Computed values

crystal; symmetry; system; theory; remark; result; measured
Rb3ScAs2; Ibam; (100) surface; r²SCAN+rVV10; -; ionization energy 1.8 eV; -
M'-lutetium orthotantalate(010) surface; -; -; band alignment (HSE06, as a correction to r²SCAN); -; "barrier for electrons from cubic SiC by HSE06 1.27 eV; barrier for holes from cubic SiC by HSE06 2.29 eV; limiting barrier from cubic SiC by HSE06 1.27 eV"; -
rock salt neptunium monoarsenide(100) surface; -; -; BEEF-vdW, on RPBE's structures; -; adsorption energy of CO by BEEF-vdW -0.58 eV; -
GaN: the GaN(10−10) surface with 2 Cl and 1 H added, structure f6f2f6; -; -; PBEsol; -; energy from the start -0.27 eV; -
GdPt2Sn; P63/mmc; -; r2SCAN; the magnetic order is undecided; magnetic moment 1.8 μB per atom; -
Ta2NbCl7; I4/m; -; HSE06; -; calculated band gap 1.4 eV; -
zirconium tin carbide MAX phase(10-12) surface; -; -; r²SCAN+rVV10; -; work function 3.4 eV; -
NbIrGe; Pnma; compare: structure; LDA; -; calculated band gap in LDA 0.00 eV; -
Y2CI2; R-3m; -; r²SCAN+rVV10; -; formation energy -1.2 eV per atom; -
PbPtS2; P4bm; -; PBEsol; -; "density 9.12 g/cm³; states at Fermi level 0.06 per eV per atom"; -
Li2ZrI6(0001) surface; R-3; -; HSE06, with the vacuum from r²SCAN+rVV10; -; "ionisation energy by HSE06 6.81 eV; electron affinity by HSE06 4.24 eV"; -
excess hole in strained MgO (ε = +0.6%, 0%); -; -; PBEsol+U; -; "self-trapping energy 0.301 eV; hopping barrier 0.392 eV"; -
Cs3GaF6; C2/m; -; r2SCAN; -; volume 21 Å³ per atom; Cs3GaF6 (Fm-3m): volume = 21.08 Å³/atom (diffraction)
Y6Mg7Ga8O28; P-1; -; r2SCAN; -; volume 12 Å³ per atom; -
Pt2Si; Fm-3m; -; PBE; -; volume 16 Å³ per atom; Pt2Si (I4/mmm): volume = 15.49 Å³/atom (diffraction)
Si: silicon with 3 Si added, in charge state +2, structure eb6031; -; -; PBEsol; -; energy from the start -0.22 eV; -
defect formed in AlN by removing 3 N and inserting 2 O (charge state +2, geometry 94076e); -; -; PBEsol; -; energy from the start -1.08 eV; -
LaThNi2(001) surface; Pmmn; without spin polarization; r²SCAN+rVV10; -; surface energy 0.8 J/m²; -
PbTiF6; R-3m; -; r2SCAN; -; magnetic moment 0.0 μB per atom; -
LuSeI; Pmmn; -; vdW-DF3-opt2; -; "density 6.41 g/cm³; energy above competing phases -3 meV/atom"; -
MgI2 (magnesium diiodide); P-3m1; (01-12) slab; r²SCAN+rVV10; perhaps lowered by a distortion; surface energy 0.2 J/m²; -
TaNi6Sn; Pmm2; (001) surface; RPBE; -; "adsorption energy of Cl by RPBE -1.73 eV; adsorption energy of OH by RPBE -1.36 eV; adsorption energy of Cl less that of OH by RPBE -0.37 eV"; -
zinc aluminate spinel; Fd-3m; substitutional Si impurity at the Al site (SiAl); a hydrogen-like model (on r²SCAN's band mass); a hydrogen-like estimate; "dopant donor level below the conduction-band bottom 0.07 eV; defect's deepest level, from the nearer band edge 0.07 eV"; -
Y2ThCu4; Immm; -; r2SCAN; -; "density 7.62 g/cm³; energy above competing phases 21 meV/atom; cohesive energy 4.45 eV/atom; states at Fermi level 0.64 per eV per atom"; -